Simulation summary

We ran hybrid DFT (HSE06) on Na5TlSe4 (I222) and found that its theoretical band gap is 2.12 eV.
We ran DFT (r2SCAN) on Sr5Mn2Sn2Te3 (I4/mmm) and found that its volume is 33.2 Å³ per atom.
In experiments on RbBiF6 (R-3), the volume is 16.93 Å³/atom (diffraction). When RbBiF6 (R-3) is calculated with PBE0, the volume is 18.4 Å³ per atom.
We ran evGW0 on SiN2 (Pa-3) and found that its theoretical band gap is 7.46 eV.
We ran DFT (r2SCAN) on NiPtSi (Pnma) (spin-unpolarized) and found that its volume is 12.6 Å³ per atom.
When BiAlO3 (Cm) is calculated with hybrid DFT (HSE06), the theoretical least direct gap is 3.70 eV.
When Li7NiN2 (R-3m) is calculated with DFT (r2SCAN), the net moment is 0.10 μB per atom.
We ran DFT (r2SCAN) on CrCoB8 (P2/m) and found that its volume is 7.3 Å³ per atom.
When K2Fe3CuAs4 (C222) is calculated with r2SCAN+rVV10, the density is 4.85 g/cm³, the energy above competing phases is -14 meV/atom, the cohesive energy is 3.65 eV/atom and the states at Fermi level is 0.33 per eV per atom.
Experimentally, Na3MnF6 (P21/c) has a volume of 12.55 Å³/atom (diffraction). When cryolite-type Na3MnF6 is calculated with r2SCAN+U, the volume is 12.4 Å³ per atom.
We ran hybrid DFT (HSE06) on GeAs2Te4 (R-3m) and found that its band gap by HSE06 is 0.45 eV.
When RbLi2YF6 (P4/mmm) is calculated with PBEsol, harmonic, the lowest optical phonon at Γ (negative if imaginary) by PBEsol is -114 cm⁻¹, the highest phonon at Γ without the LO shift by PBEsol is 509 cm⁻¹, the lowest phonon among the waves that double the cell (negative if imaginary) by PBEsol is -165 cm⁻¹, the most imaginary phonon (negative, or 0 if there is none) by PBEsol is -165 cm⁻¹ and the top of the phonon spectrum by PBEsol is 545 cm⁻¹.
When ZnHfF6 (R-3) is calculated with DFT (r2SCAN), the volume is 14.5 Å³ per atom.
We ran r2SCAN+U on CaMnO2 (Fd-3m) and found that its volume is 12.3 Å³ per atom.
We ran r2SCAN+U on Na2TiCl4 (Pbam) and found that its largest atomic moment is 1.57 μB, its magnetisation is 0.00 T and its lead of parallel spins over the best other order is -8 meV per magnetic atom.
We ran r2SCAN+U on LiNbO3-type FeInO3 and found that its density is 6.40 g/cm³ and its energy above competing phases is 35 meV/atom.